First-principles data

Compound  Space group  System  experimental value  Functional  Remark  Result
HfTi₃CN₃  Amm2, no. 38  at the lattice parameters of HfZr₃CN₃  -  DFT-PBEsol  -  electronic density of states near the Fermi level (within about 0.2 eV) 0.438 states/eV per atom
ZnCuO2  P4mm  -  -  rev-vdW-DF2  -  electronic density of states near the Fermi level (within about 0.2 eV) 0.232 states/eV per atom; average electron speed at the Fermi level 5.210 10⁵ m/s
high-temperature tetragonal lanthanum cuprate  -  uniaxial strain ε = +2% along [001]  -  DFT (LDA)  -  electronic density of states near the Fermi level (within about 0.2 eV) 0.150 states/eV per atom
ZrWSi₂  Pmmm, no. 47  P = 3 GPa  -  WC  -  electronic density of states near the Fermi level (within about 0.2 eV) 0.546 states/eV per atom; average electron speed at the Fermi level 5.545 10⁵ m/s
NaAg3H4  Pmmm  -  -  DFT (r2SCAN)  -  electronic density of states near the Fermi level (within about 0.2 eV) 0.049 states/eV per atom
bismuth ferrite  R3m, no. 160  -  BiFeO3 (R3c): ordered moment 3.9 μB (for Fe, give or take 0.2, including the spin that spreads onto neighbouring oxygen, at 5 K, by inelastic neutron scattering, on a single crystal)  DFT-PBE  -  electronic density of states near the Fermi level (within about 0.2 eV) 0.521 states/eV per atom; near-E_F spin polarization -57.46 %; largest on-site spin moment 2.756 μ_B
V3Sb2  R-3m  -  -  DFT-PBE  -  electronic density of states near the Fermi level (within about 0.2 eV) 0.872 states/eV per atom
silver  Fm3̄m, no. 225  -  -  DFT (r2SCAN)  -  electronic density of states near the Fermi level (within about 0.2 eV) 0.258 states/eV per atom; average electron speed at the Fermi level 14.68 10⁵ m/s
Cs₂AuPBr₆  P4/mmm, no. 123  at the lattice parameters of Cs₂AuPI₆  -  DFT (r2SCAN)  doubtful: the k-mesh, or the interpolation on it, may be too coarse  electronic density of states near the Fermi level (within about 0.2 eV) 0.172 states/eV per atom
VW3CN3  Cm  -  -  DFT-PBE  -  electronic density of states near the Fermi level (within about 0.2 eV) 0.421 states/eV per atom
body-centered cubic palladium  -  -  -  DFT-PBEsol  -  electronic density of states near the Fermi level (within about 0.2 eV) 1.247 states/eV per atom; average electron speed at the Fermi level 4.927 10⁵ m/s; E − E_hcp 13.95 meV atom⁻¹
FeCoB₂  Amm2, no. 38  -  -  DFT-PBEsol  -  electronic density of states near the Fermi level (within about 0.2 eV) 0.647 states/eV per atom; average electron speed at the Fermi level 2.037 10⁵ m/s; near-E_F spin polarization -33.01 %; largest on-site spin moment 0.977 μ_B